DFT results

When orthorhombic SnHfSrBaO6 (Pmmm) is calculated with PET-OMAD-S (machine-learned potential), the volume is 13.9 Å³ per atom.

We ran PET-OMAD-S (machine-learned potential) on YPb2TaO6 (Amm2) and found that its volume is 15.3 Å³ per atom.

When Nb3Sb (Pm-3n) (-1.2% biaxial strain in the (001) plane) is calculated with DFT (LDA), the volume is 17.3 Å³ per atom. As measured, unstrained Nb3Sb (Pm-3n) has a volume of 18.24 Å³/atom (diffraction).

We ran PET-MAD-S 1.6 (machine-learned potential) on hexagonal ordered Mg0.5Zn0.5Se (P63mc) and found that its volume is 24.5 Å³ per atom.